DFT results

ordered Sc0.5Ga0.5N in P3m1
functional: GGA-PBE
frequency of the lowest Γ-point optical mode (negative values denote imaginary frequencies): 144.5 1/cm
average ε∞: 6.616

TiB in Pnma, -1.6% biaxial strain in the (001) plane
functional: GGA-PBEsol
average volume per atom: 10.1 Å³ per atom
expt.: unstrained TiB (Pnma): volume 10.67 Å³/atom (diffraction)

ordered GeS0.5Se0.5 in P21/m, -0.75% uniaxial strain along [010]
functional: GLLB-SC
CBM effective mass: 0.27 m0

Sn3SSe5 in P3m1, -2% biaxial strain in the (0001) plane
functional: HSE06@PBE
computed VBM–CBM gap: 1.02 eV
expt.: unstrained Sn3SSe5 (alloy, P-3m1): optical gap 1.41 eV (300 K, piezoreflectance)

NbYCd2O6 in Cc, on the lattice of Mg2YNbO6
functional: r²SCAN
CBM effective mass: 1.07 m0

lonsdaleite silicon, -1% uniaxial strain along [1-100]
functional: PET-OMat-S (machine-learned potential)
remark: without LO-TO splitting
highest phonon wavenumber at q = 0 (without LO–TO splitting): 509 1/cm
expt.: unstrained Si (4-layer polytype, P63/mmc): highest zone-centre phonon 516 cm⁻¹ (powder, Raman at room temperature)

NaSb in P4/mmm
functional: GGA-PBE
bulk modulus B0: 33 GPa

TiFe2BaO6 in P4/mmm
functional: GGA-PBEsol
remark: doubtful
DOS within ~0.2 eV of EF: 0.622 states/eV per atom
spin polarization near the Fermi level: -71.00 %
maximum spin magnetic moment on a single atom: 2.273 μ_B

NbTiO4 in Pmn21, +1.2% biaxial strain in the (100) plane
functional: SevenNet-l3i5 (machine-learned potential)
average volume per atom: 11.6 Å³ per atom

MoNbW2Ge2Si6 in Pm, -1% biaxial strain in the (001) plane
functional: GGA-PBEsol
DOS within ~0.4 eV of EF: 0.233 states/eV per atom
strain energy per atom: 4.188 meV atom⁻¹
mean in-plane stress σ∥ (positive = tensile): -4.781 GPa

TaS2 (tantalum disulfide), nanosheet, +4% biaxial strain in its plane
functional: GGA-PBE
remark: without LO-TO splitting
highest phonon wavenumber at q = 0 (without LO–TO splitting): 375 1/cm

BaCd2P2 in P-3m1
functional: r²SCAN
ρ: 5.470 g/cm^3
average nearest-neighbour interatomic distance: 2.787 Å
lattice parameter a: 4.423 Å
c-axis length: 7.600 Å
mean P-site bond distance (CN = 4): 2.691 Å
expt.: a = 4.402 Å (powder, Guinier X-ray diffraction)